Simulation summary

Al6C3N2 in R-3m
functional: r2SCAN
mean atomic volume: 11.2 Å³/atom
measured: volume = 11.08 Å³/atom (diffraction)

tetragonal SrCa₂Ti₂O₇ in I4/mmm, no. 139
functional: r2SCAN
mean atomic volume: 12.2 Å³/atom

L10 MnGa
functional: r2SCAN
mean atomic volume: 14.1 Å³/atom

rhombohedral InSiTe₃ in R3̄, no. 148
functional: rev-vdW-DF2
mean atomic volume: 31.2 Å³/atom